{"compound": "KAuSe (potassium gold selenide)", "space_group": "P4/nmm", "method": "r2SCAN", "formation energy [eV/atom]": -0.57}
{"compound": "Mo-Al compound MoAl₅", "space_group": "P6₃22", "method": "r2SCAN", "density of states within about 0.4 eV of the Fermi level [states/eV per atom]": 0.183, "energy relative to the P321 structure [meV/atom]": -3.80}
{"compound": "AgCuO2", "space_group": "P21/c", "method": "r2SCAN", "volume [Å³/atom]": 11.6, "experiment": "volume = 11.88 Å³/atom (diffraction)"}
{"compound": "Ti₃HfC₄ (titanium hafnium carbide)", "space_group": "Cmmm", "method": "MACE-MPA-0 (machine-learned potential)", "remark": "without LO-TO splitting", "highest zone-center phonon [cm-1]": 731}
{"compound": "C₁₂H₁₄N₄O₆Zn", "space_group": "P1̄", "system": "at 0.5 GPa", "method": "PET-OMAD-S+D3(BJ) (machine-learned potential)", "volume [Å³/atom]": 8.8, "experiment": "C12H14N4O6Zn (P-1) at ambient pressure: volume = 9.92 Å³/atom (293 K, diffraction)"}
{"compound": "Na₂AgAuS₂ (sodium silver gold sulfide)", "space_group": "P6̄m2", "method": "HSE06", "formation energy [eV/atom]": -0.62}
{"compound": "Na₂ThP₂ (sodium thorium phosphide)", "space_group": "P3̄m1", "method": "PBEsol", "formation energy [eV/atom]": -0.84}
{"compound": "CaZn2O3", "space_group": "P3m1", "method": "HSE06@PBE", "theoretical band gap [eV]": 2.94}
{"compound": "WMo₂Te₆ (tungsten molybdenum telluride)", "space_group": "C2/m", "system": "(001) in-plane biaxial strain of -1.2%", "method": "HSE06", "remark": "doubtful: the average over energy may be far from the value at the Fermi level itself, and can even change the other way", "density of states within about 0.2 eV of the Fermi level [states/eV per atom]": 0.369}
{"compound": "MnZnF4", "space_group": "C2/c", "method": "PET-OMat-S (machine-learned potential)", "volume [Å³/atom]": 12.3}
{"compound": "PtTe₅ (platinum telluride)", "space_group": "Cmmm", "method": "PBEsol", "density of states within about 0.2 eV of the Fermi level [states/eV per atom]": 0.333}
{"compound": "Y2NbVO8", "space_group": "I-4m2", "system": "-0.5% biaxial strain in the (110) plane", "method": "PBEsol", "theoretical band gap [eV]": 3.36}
{"compound": "O", "space_group": "P4₂/mnm", "method": "r²SCAN+D3(BJ)", "remark": "doubtful", "volume [Å³/atom]": 17.9}
{"compound": "Al-Mo compound AlMo₅", "space_group": "Cmmm", "system": "(010) in-plane biaxial strain of -1.5%", "method": "PET-OMat-S (machine-learned potential)", "volume [Å³/atom]": 15.4}
{"compound": "Kr", "space_group": "P6₃/mmc", "system": "at 2 GPa", "method": "rev-vdW-DF2", "volume [Å³/atom]": 35.5}
{"compound": "La₂CdO₄ (lanthanum cadmium oxide)", "space_group": "Cmce", "method": "HSE06", "theoretical band gap [eV]": 3.27}